Computed values

compound	symmetry	case	theory	remark	result	experiment
gamma′-Fe₄C	-	[111] axis strained uniaxially by -1.5%	RPBE	-	density of states N(E) averaged over approximately E_F ± 0.2 eV 1.061 states/eV per atom; spin polarization near E_F -68.77 %; largest single-site spin moment (m_max) 3.056 Bohr magnetons	-
Li₂GeTeO₆	R3	(112̄0) biaxial strain, ε = -1.5%	DFT (PBE)	doubtful	hole effective mass (harmonic mean over directions) 1.984 m_0; elastic strain energy 4.969 meV/atom	-
copper(I) selenide	Pn3̄m	-	GW (G0W0 from PBE)	-	computed lowest direct bandgap 2.194 eV	Cu2Se (fluorite, Fm-3m): band gap = 1.2 eV (300 K, direct, uncertain)
GaBP₂	P3m1	-	DFT (PBE)	-	hole effective mass (harmonic mean over directions) 0.318 m_0; arithmetic mean of the Voigt and Reuss shear moduli 78.77 GPa; Hill Young's modulus E_H 188.3 GPa; c11 204.5 GPa; c12 46.72 GPa	-
Rb₂K₂V₅O₁₂	P3̄m1	-	PBE+U	-	a-axis lattice constant 5.607 angstrom; c-axis length 9.931 angstrom	-
ReFe₉	P6̄m2	-	PET-OMat-S (machine-learned potential)	-	c44 74.27 GPa	-
cadmium fluoride	P3̄m1	-	PBE+D3(BJ)	-	computed lowest direct bandgap 2.653 eV	CdF2 (Fm-3m): smallest direct gap = 8.7 eV
fluorite-type cobalt disilicide	Fm3̄m	-	DFT (PBE)	-	compression modulus 179 GPa	CoSi2 (Fm-3m): bulk modulus = 158 GPa (298 K, 660 A film on Si(100), from fitted C11 and C12, Brillouin scattering)
Ga₄TeSe₂S	P3m1	-	r2SCAN+D4	-	wavenumber of the lowest-lying optical phonon at the Brillouin zone centre (negative if imaginary) 17.88 cm^-1	-
Sr₂ZrTiO₆	P4/mmm	-	DFT (PBE)	-	atomic volume 13.4 Å^3/atom	-
Fe4Co3Ni	I4/mmm	-	PET-OMat-S (machine-learned potential)	-	wavenumber of the lowest-lying optical phonon at the Brillouin zone centre (negative if imaginary) 117.7 cm^-1	-
In₂GaAlSbAs₃	Cm	-	DFT (PBEsol)	-	E_f -0.18 eV per atom	-
ordered GeS₀.₅Se₀.₅	-	two-dimensional structure, uniaxial Δa/a_0 = +1%, with a the shortest lattice vector	DFT (PBEsol)	without LO-TO splitting	highest phonon wavenumber at q = 0 (without LO–TO splitting) 314 cm^-1	-
MgLu₂S₄	Fd3̄m	input structure in space group I41/amd	DFT (PBEsol)	-	a-axis lattice constant 10.86 angstrom; volumetric mass density 5.212 g/cm3; mean nearest-neighbour distance 2.518 angstrom; closest interatomic contact involving magnesium 2.465 angstrom	a = 10.95 Å (spinel)
zincblende manganese mononitride	-	-	DFT (PBEsol)	doubtful	density of states N(E) averaged over approximately E_F ± 0.2 eV 0.618 states/eV per atom	-
YScGa₄N₆	Cm	(100) biaxial strain, ε = -0.8%	DFT (PBEsol)	doubtful	hole effective mass (harmonic mean over directions) 2.562 m_0	-
Rb6BiAs	P4/mmm	at 1.5 GPa	PBE+D3(BJ)	-	average electron effective mass 0.11 m_0	-
GaAl2Sb3	I-4m2	-	MACE-MPA-0 (machine-learned potential)	-	wavenumber of the lowest-lying optical phonon at the Brillouin zone centre (negative if imaginary) 59.63 cm^-1	-
WZrSSe₃	P3m1	-	SCAN	doubtful: it includes the strain energy of another functional's geometry	E_f -0.92 eV per atom	-
barium aluminum tantalate	P4/mmm	-	DFT-LDA	doubtful	average electron effective mass 0.40 m_0	-
Li₂TaNbO₆	P4/m	-	HSE06@PBE	-	computed bandgap energy 3.85 eV	-
β-silicon nitride	P6₃/m	[0001] axis strained uniaxially by -1.6%	DFT (PBE)	-	a-axis lattice constant 7.683 angstrom; c-axis length 2.879 angstrom; volumetric mass density 3.167 g/cm3; mean nearest-neighbour distance 1.737 angstrom; shortest bond length from N to its first coordination sphere 1.736 angstrom; d_max from N to its first coordination shell 1.746 angstrom	unstrained Si3N4 (β, P63/m): a = 7.595 Å, density = 3.1 g/cm³ (ceramic, hot-pressed)
3R-tungsten disulfide	-	-	PBE+D3(BJ)	without LO-TO splitting	highest phonon wavenumber at q = 0 (without LO–TO splitting) 431 cm^-1	WS2 (P63/mmc): highest zone-centre phonon = 438 cm⁻¹ (at 300 K, by infrared reflectance, on a pressed pellet)
HfSi₅C₄Ge₂	Pmm2	(100) biaxial strain, ε = +1.6%	DFT (PBE)	-	a-axis lattice constant 3.348 angstrom; cell parameter along the b axis 3.447 angstrom; c-axis length 15.35 angstrom; volumetric mass density 4.801 g/cm3; mean nearest-neighbour distance 2.073 angstrom; shortest bond length from Ge to its first coordination sphere 2.322 angstrom	-
PbBi2RuO6	Pmm2	-	optB86b-vdW	-	computed bandgap energy 0.00 eV	-
half-Heusler MgCuSb	F-43m	-	PBE+D3	-	atomic volume 19.4 Å^3/atom	volume = 19.55 Å³/atom (diffraction)
TiNbO₄	P2₁	with the lattice vectors of YNbO₄	DFT (PBEsol)	-	density of states N(E) averaged over approximately E_F ± 0.4 eV 0.506 states/eV per atom	-
BaCr₂Sb₂S	P4/mmm	-	PET-OMat-S (machine-learned potential)	-	E_f -0.48 eV per atom	-
molybdenum borocarbide	I4̄m2	(001) biaxial strain, ε = +1%	DFT (PBEsol)	-	atomic volume 10.0 Å^3/atom	-
Al₃As₂Sb	Imm2	+3.38% shear, axes [100] and [001]	B3LYP	-	computed bandgap energy 2.46 eV	-
CdInAlO4	R3m	+2% uniaxial strain along [11-20], other dimensions held	PBEsol+D3	doubtful: the differences between the cells may be largely numerical noise or rounding	average electron effective mass 0.20 m_0	-
Cu₂AuCl₃	P3̄m1	-	DFT (PBE)	doubtful: it includes the strain energy of another functional's geometry	E_f -0.11 eV per atom	-